Simulation summary

Within r2SCAN+rVV10, CdCu (#221) is found to have a theoretical density of 9.48 g/cm³, an energy above the lowest-energy combination of other phases of 65 meV per atom, an energy of cohesion of 2.69 eV per atom and a total density of states (TDOS) at E_F of 0.25 per eV per atom.
Within r²SCAN, Na4Al4Ge12Si7 (P-43n) is found to have a theoretical density of 3.54 g/cm³ and an energy of cohesion of 3.65 eV per atom.
Within derived from AMSET without the carriers' screening of phonons (r2SCAN's bands fitted to HSE06's, with spin-orbit coupling), and from the phonons' Boltzmann equation (r2SCAN), sulvanite-type copper vanadium telluride (#215) (temperature: 300) is found to have a dimensionless figure of merit at 600 K, optimised over electron concentration, with the phonon thermal conductivity scaled from 300 K of 0.67.
PtPdIr (#129) was studied in r2SCAN+rVV10 (remark: the magnetic order is undecided), where its magnetization M equals 0.13 μB per atom.
Within HSE06, Cs₂Zn₂S₃O₁₂ (#198) is found to have a magnetization M of 0.00 μB per atom.
Within r²SCAN, Al₂Lu₃SmO₉ (#14) is found to have a formation energy per atom of -3.65 eV per atom.
Hf₂Tb₂O₇ (#227) was studied in r²SCAN, where its bulk elastic modulus equals 186 GPa.
Within r2SCAN+U, Co₄SiO₈ (#216) is found to have a calculated smallest direct band-gap energy E_g,dir of 2.50 eV.
AuTlS (#51) was studied in G0W0@r2SCAN (with r2SCAN's spin-orbit coupling added), where its calculated direct QP gap (G₀W₀+SOC) equals 0.82 eV and its calculated difference between the direct and fundamental band gaps (G0W0+SOC) equals 0.18 eV.
ScTeI (#59) was studied in r²SCAN, where its r2SCAN electronic dielectric constant equals 7.32.
a GaCsTe₂(110) slab (#15) was studied in r2SCAN+rVV10, where its surface energy equals 0.18 J/m².
Na4Li7CuP4 (P-43m) was studied in r2SCAN+rVV10, where its mean atomic volume equals 14.6 Å3/atom.
Within HSE06, AuGaTe2 (I-42d) is found to have a mean atomic volume of 30.1 Å3/atom.
AlBe₁₆Pd₄Li₃ (#160) was studied in r²SCAN, where its magnetization M equals 0.00 μB per atom.
Zn3Al (P4/mmm) was studied in r²SCAN, where its magnetization M equals 0.00 μB per atom.
Ho2Te3 (Fddd) was studied in r2SCAN+rVV10, where its shear modulus μ equals 25 GPa and its Young's modulus equals 61 GPa.
Within r²SCAN, orthorhombic ruthenium ditelluride (temperature: 300) is found to have a highest principal lattice thermal conductivity (LTC) at 300 K from an r2SCAN phonon BTE calculation of 26.30 W/m·K, a κ_L (avg., isotopically pure, 300 K, r2SCAN-BTE) of 26.79 W/m·K, a four-phonon (4ph) share of scattering among the phonons responsible for heat transport at 300 K from the Peierls–Boltzmann equation in r2SCAN of 4.2 %, a κ-weighted median phonon MFP (r2SCAN, BTE, 300 K) of 72.3 nm, an aa component of the lattice thermal conductivity tensor at 300 K (BTE with r2SCAN force constants) of 22.44 W/m·K and a r2SCAN lattice thermal conductivity κ_L in the b direction at 300 K from the phonon Boltzmann equation of 21.16 W/m·K.
Within HSE06, Sn₆Cu₆Pb₃Sr₃Ba₆Sb₂S₃₂ (#146) is found to have a mean atomic volume of 25.9 Å3/atom.
Within r2SCAN+U, LiCr(TeO3)2 (P3) is found to have a formation energy per atom of -1.66 eV per atom.
Within r²SCAN, LiVS2 (C2/m) (remark: without scattering by spins) is found to have an aa component of the lattice thermal conductivity tensor at 300 K (BTE with r2SCAN force constants) of 2.52 W/m·K, a r2SCAN lattice thermal conductivity κ_L in the b direction at 300 K from the phonon Boltzmann equation of 7.65 W/m·K, a lattice thermal conductivity along [001] at 300 K obtained by solving the BTE with r2SCAN force constants of 5.04 W/m·K, a κ_L (avg., isotopically pure, 300 K, r2SCAN-BTE) of 4.89 W/m·K and a highest principal lattice thermal conductivity (LTC) at 300 K from an r2SCAN phonon BTE calculation of 7.65 W/m·K.
Au₃Y₃Sb₄ (#220) was studied in r2SCAN+rVV10, where its formation energy per atom equals -0.94 eV per atom.
Within r2SCANh, lutetium tungstate (Lu₂W₃O₁₂) (#32) is found to have a static dielectric constant κ of 7.3.
Within r2SCAN+U, PtNiO₂ (#166) is found to have a calculated energy band gap of 0.00 eV.
Within r²SCAN, Sn₂Zn₂AsP₃ (#5) is found to have an aa component of the lattice thermal conductivity tensor at 300 K (BTE with r2SCAN force constants) of 26.08 W/m·K, a r2SCAN lattice thermal conductivity κ_L in the b direction at 300 K from the phonon Boltzmann equation of 24.44 W/m·K, a lattice thermal conductivity along [001] at 300 K obtained by solving the BTE with r2SCAN force constants of 25.60 W/m·K, a κ-weighted median phonon MFP (r2SCAN, BTE, 300 K) of 502.6 nm, a κ_L (avg., isotopically pure, 300 K, r2SCAN-BTE) of 27.13 W/m·K and a four-phonon (4ph) share of scattering among the phonons responsible for heat transport at 300 K from the Peierls–Boltzmann equation in r2SCAN of 10.0 %. In the lab, ZnSnP1.5As0.5 (alloy, I-42d) shows a thermal conductivity of 2.2 W/(m K) (300 K, flash thermal diffusivity).